DFT results

A (11-20) slab of CuPt-ordered Ga0.5Al0.5As (8.0 Å thick layer) was studied in PET-OMat-S+D3(BJ) (machine-learned potential), where its surface energy equals 0.88 J/m2.

Within DFT-PBEsol, a Mo atom occupying a Hf lattice site in ZrHfCN (R3m) (1 in every 7 substituted) is found to have a substitution energy of 2.56 eV.

Within DFT-PBEsol, the calcium nickel silicide CaNi2Si2 (I4/mmm) is found to have a lattice constant a of 3.947 Å, a lattice constant c of 9.577 Å, a density of 4.754 g/cm³, a mean distance to the nearest neighbour of 2.438 Å and a shortest distance between two atoms of 2.283 Å. In experiments on CaNi2Si2 (I4/mmm), a = 3.987, c = 9.672 Å (diffraction).

Within r2SCAN+rVV10, a Fe atom occupying an In lattice site in indium arsenide InAs (P3m1) (1 in every 18 substituted) is found to have a net spin moment of the cell of 5 μB and a largest spin moment on one atom of 3.464 μB.

A sheet of 2H-CdI2 (P-3m1) (4 layers) was studied in MS2, where its calculated band gap equals 2.67 eV. When CdI2 (P-3m1) is measured, the band gap is 3.48 eV (an indirect gap, at 77 K, by optical absorption, on a single crystal).

Within DFT-PBE, the strontium nitride Sr2N (R-3m) is found to have a density of states within about 0.2 eV of the Fermi level of 0.329 states/eV per atom and a mean Fermi velocity of 4.603 10⁵ m/s.

A neutral Fe-site vacancy in chromium iron oxide CrFeO3 (R-3) (40-atom supercell) was studied in DFT-PBEsol, where its net spin moment of the cell equals 14 μB and its largest spin moment on one atom equals 3.417 μB.

Within DFT (r2SCAN), CaMgSe2 (P4/mmm) is found to have a hole mass (harmonic mean over directions) of 0.382 m_e, a shear modulus (Hill average) of 39.26 GPa, a Young's modulus (Hill average) of 96.01 GPa, an energy of mixing from MgSe and CaSe in the Fm-3m structure of 70.00 meV/atom, a Poisson's ratio (Hill average) of 0.223 and a longitudinal speed of sound in a polycrystal of 5.301 km/s.